DFT results

Task: estimate the rSCAN result for L12 TiPd<sub>3</sub> (-1.2% uniaxial strain along [111]).
Answer: volume 14.7 Å³/atom
Measurements on unstrained TiPd3 (Pm-3m) find a volume of 13.94 Å³/atom (diffraction).

Q: What does HSE06 give for ScTi<sub>2</sub>VO<sub>6</sub> (#146) (remark: doubtful)?
A: The largest spin moment on one atom is 2.448 μB.